Compound & Space group & Case & lab value & Theory & Remark & Result \\
\hline
Ga2Se3 & I41md & -1.2% biaxial strain in the (001) plane & unstrained Ga2Se3 (F-43m): refractive index = 2.7 (Wemple-DiDomenico fit to the index from reflectance below the gap); unstrained Ga2Se3 (phase not stated): electronic permittivity = 8.9 & r²SCAN+D3(BJ)-ATM & - & direction-averaged optical dielectric constant 5.536; directionally averaged long-wavelength refractive index 2.353; birefringence Δn (n$_e$ − n$_o$) -0.058 \\
Ga$_2$In$_2$N$_5$Y & Imm2, No. 44 & - & - & DFT (PBEsol) & doubtful: two programs disagree under PBEsol & direction-averaged optical dielectric constant 7.878; directionally averaged long-wavelength refractive index 2.807 \\